DFT results

We ran r2SCAN meta-GGA on tetragonal PdNiTi₂ [P4mm] and found that its heat of formation is -0.40 eV per atom.

When CsRb2TlCl6 [R3] is calculated with r²SCAN+SOC, the heat of formation is -1.72 eV per atom.

When tetragonal Sn₂YAg [P4/mmm] is calculated with r²SCAN-L, the heat of formation is -0.40 eV per atom.

When cubic SnFeMnTa [F-43m] is calculated with DFT (PBEsol), the heat of formation is -0.17 eV per atom.

We ran AM05 on hexagonal GaNiLu [P-6m2] and found that its heat of formation is -0.58 eV per atom.

When trigonal Nb₆CN₂ [P-31m] is calculated with MACE-MPA-0 (machine-learned potential), the heat of formation is -0.73 eV per atom.

When BaPt3P [P4mm] is calculated with r2SCAN meta-GGA, the heat of formation is -0.85 eV per atom.

When In2GaSb3 [P3m1] is calculated with DFT-LDA, the heat of formation is -0.07 eV per atom.

When Au3NbS3Te [R3m] is calculated with WC (remark: doubtful: it includes the strain energy of another functional's geometry), the heat of formation is -0.32 eV per atom.

When rhombohedral Ca₃Sr₂BaAs₆ [R32] is calculated with DFT-LDA, the heat of formation is -1.13 eV per atom.

When orthorhombic PtNiGd₂Cd₂Ge₄ [C222] is calculated with r2SCAN meta-GGA, the heat of formation is -0.50 eV per atom.

When Ti2Ta2C3 [C2/m] is calculated with r2SCAN meta-GGA, the heat of formation is -0.93 eV per atom.

We ran HSE06 hybrid DFT on hexagonal Ga₂PtCuTi₂ [P-6m2] (remark: doubtful: it includes the strain energy of another functional's geometry) and found that its heat of formation is -0.63 eV per atom.

In experiments on Al3Pt2 (P-3m1), the formation enthalpy is -475 kJ/mol (quoted from the de Boer and Pretorius compilations). We ran r²SCAN+rVV10 on trigonal Al₃Pt₂ [P-3m1] and found that its heat of formation is -1.06 eV per atom.

When rhombohedral NaCaSCl [R3m] is calculated with rVV10, the heat of formation is -2.06 eV per atom.

We ran DFT-LDA on cubic Al₄Co₃Sc [Im-3m] and found that its heat of formation is -0.28 eV per atom.

We ran r2SCAN meta-GGA on cubic Cu₂ScY [Fm-3m] and found that its heat of formation is -0.24 eV per atom.

When triclinic Pb₃SiGe₈ [P1] is calculated with DFT-LDA (remark: doubtful: it includes the strain energy of another functional's geometry), the heat of formation is 0.17 eV per atom.

When trigonal Zn₃CdSe₃Te [P3m1] is calculated with r2SCAN meta-GGA, the heat of formation is -0.70 eV per atom.

We ran HSE06 hybrid DFT on hexagonal ZrCuY₃S₇ [P6₃mc] and found that its heat of formation is -1.90 eV per atom.

When SrZnGa [P63/mmc] is calculated with HSE06 hybrid DFT (remark: doubtful: it relaxed to a cell whose proportions differ from the given one's by over 8%), the heat of formation is -0.35 eV per atom.

When rhombohedral Pb₂RuSrO₆ [R-3] is calculated with SevenNet-l3i5 (machine-learned potential), the heat of formation is -1.38 eV per atom.

When orthorhombic Ni₂AgMo [Pmm2] is calculated with revTPSS, the heat of formation is 0.25 eV per atom.

When rhombohedral Mg₅STe₄ [R3m] is calculated with HSE06 hybrid DFT (remark: doubtful: it includes the strain energy of another functional's geometry), the heat of formation is -1.11 eV per atom.